Simulation summary

Q: What does DFT (PBE) give for the indium gallium aluminum antimonide InGaAlSb3 (P3m1, No. 156) (+0.5% biaxial strain in the (0001) plane)?
A: The computed band gap is 0.00 eV.

Task: estimate the DFT (PBE) result for Al2Cu intermetallic (I4/mmm, No. 139) (-2% uniaxial strain along [100]) (remark: doubtful).
Answer: E(ε) − E(0) 2.520 meV per atom

Q: What does rSCAN give for tetragonal barium titanium oxide (P4mm, No. 99) (at 4 GPa)?
A: The computed band gap is 2.39 eV.
In the lab, BaTiO3 (tetragonal, P4mm) at ambient pressure shows a band gap of 3.26 eV (298 K).

Q: What does r²SCAN+D3(BJ) give for alpha-quartz silicon dioxide (+3% uniaxial strain along [1-100], other dimensions held)?
A: The computed minimum direct band gap is 6.712 eV.
Experimentally, unstrained SiO2 (P42/mnm) has an optical gap of 8.75 eV (single crystal, 290 K, optical absorption threshold).

Task: estimate the SCAN result for δ-WN (P-6m2) (remark: doubtful: it includes the strain energy of another functional's geometry).
Answer: ΔE_f -0.05 eV atom⁻¹
Experimentally, it has a formation enthalpy of -24.5 kJ/mol (δ, WC-type, 298 K).

Task: estimate the r2SCAN meta-GGA result for SnGe (F-43m).
Answer: V/N 28.6 Å³ per atom

Task: estimate the DFT (PBEsol) result for ZrTaC2 (P4/mmm) (+1.6% biaxial strain in the (001) plane).
Answer: N(E) within ~0.2 eV of E_F 0.289 states/eV per atom, average electron speed at the Fermi level 7.452 10⁵ m/s, E(ε) − E(0) 12.02 meV per atom and mean in-plane stress σ_∥ (positive = tensile) 10.16 GPa

Task: estimate the HSE06@PBE result for ordered Sn0.5Ge0.25Si0.25O2 (Imm2, No. 44).
Answer: computed minimum direct band gap 3.152 eV

Task: estimate the r2SCAN meta-GGA result for LiNbO3-type ZnGeO3 (R3c).
Answer: density 6.484 g/cm^3, average nearest-neighbor distance 1.897 Å, lattice parameter a 5.026 Å, cell length c 13.06 Å and avg. NN distance at the Ge site (6 neighbors) 1.913 Å

Q: What does r2SCAN meta-GGA give for the magnesium tin cadmium sulfide MgSnCd2S4 (C2/m, No. 12) (at 12 GPa) (remark: doubtful: the gap is so narrow that the bands may be crossed or inverted)?
A: The computed minimum direct band gap is 1.173 eV.

Q: What does PBEsol+D3(BJ) give for indium(III) arsenide (InAs)?
A: The V/N is 28.0 Å³ per atom.
When it is measured, the volume is 27.79 Å³/atom (diffraction).

Task: estimate the DFT (PBE) result for ordered Hf0.5Zr0.5N (C2/m, No. 12) (+2% uniaxial strain along [100]).
Answer: longest N bond length in the first coordination shell 2.327 Å and avg. transverse strain ε_T -0.563 %

Task: estimate the MS2 result for BaCaPd4Bi4 (I4/mmm) (remark: doubtful: it includes the strain energy of another functional's geometry).
Answer: ΔE_f -0.45 eV atom⁻¹

Q: What does DFT (PBE) give for half-Heusler yttrium palladium bismuthide (F-43m, No. 216) (+2% uniaxial strain along [110])?
A: The V/N is 25.5 Å³ per atom.

Q: What does LAK give for Ba2SrIrO6 (Fm-3m) (remark: not the ground state)?
A: The magnetic moment is 0.30 μB/atom.

Q: What does PBE+U give for half-Heusler NiDySb?
A: The N(E) within ~0.2 eV of E_F is 2.511 states/eV per atom, the average electron speed at the Fermi level is 0.368 10⁵ m/s, the spin polarization near E_F is -95.03 % and the highest spin moment of any atom is 4.875 μB.

Task: estimate the GW (G0W0@PBE) result for ZrHf2S3Se3 (P3m1, No. 156) (+1.5% biaxial strain in the (0001) plane).
Answer: computed band gap 1.16 eV

Task: estimate the r2SCAN meta-GGA result for ordered In0.75Ga0.25Se (I-42m, No. 121) (+0.75% uniaxial strain along [001]).
Answer: V/N 27.3 Å³ per atom

Task: estimate the SCAN result for the mercury manganese telluride HgMnTe2 (P-4m2, No. 115) (+1.5% biaxial strain in the (001) plane).
Answer: magnetic moment 0.00 μB/atom

Q: What does rev-vdW-DF2 give for MgGeO2 (P4mm, No. 99)?
A: The density is 3.493 g/cm^3, the average nearest-neighbor distance is 2.037 Å, the lattice parameter a is 3.871 Å, the cell length c is 12.27 Å and the avg. NN distance at the Ge site (4 neighbors) is 2.148 Å.

Task: estimate the DFT-LDA result for SnTe2 (Fd-3m).
Answer: lattice parameter a 11.24 Å, density 6.999 g/cm^3 and average nearest-neighbor distance 2.959 Å

Q: What does DFT (PBE) give for SnSiO4 (C2) (-3% uniaxial strain along [001], other dimensions held)?
A: The computed band gap is 2.92 eV.

Task: estimate the WC result for NiPt intermetallic (R-3m, No. 166).
Answer: N(E) within ~0.2 eV of E_F 1.509 states/eV per atom, average electron speed at the Fermi level 3.242 10⁵ m/s, spin polarization near E_F -65.28 % and highest spin moment of any atom 0.798 μB
Measurements on Ni0.5Pt0.5 (alloy, Fm-3m) find an ordered moment of 0.28 μB (for Ni, magnetic diffuse neutron scattering).

Q: What does DFT (PBE) give for ZrSi5N8 (R-3m, No. 166)?
A: The V/N is 9.5 Å³ per atom.